Simulation summary

orthorhombic GeSeCl2 (No. 52), Ga(Ge) defect; the study of a defect (r2SCAN+rVV10, against HSE06's band edges, with one trapped carrier's self-interaction removed); defect's formation energy in mid-gap, under the growth that favours it: 0.43 eV
cubic Ca6HfO8 (No. 225); DD-r2SCANH with spin-orbit coupling; calculated band gap: 7.34 eV
Zr6FeBi2 (P-62m); LDA; shear modulus: 60 GPa; Young's modulus: 155 GPa
monoclinic strontium dialuminate (SrAl4O7) (No. 15); r²SCAN; volume: 13.1 Å³/atom; vs experiment: volume 13.03 Å³/atom (diffraction)
chalcopyrite BeSiAs2, (110) facet; r2SCAN+rVV10; semilocal electron affinity: 4.13 eV; semilocal ionisation energy: 5.33 eV
monoclinic Zr2Ni6Cu (No. 12); r²SCAN; volume: 12.8 Å³/atom
rhombohedral Ag2HfBr6 (No. 148); HSE06; calculated least direct gap: 3.49 eV
α-uranium metal; r²SCAN; bulk modulus: 161 GPa; vs experiment: bulk modulus 121 GPa (polycrystal, 298 K, as cast)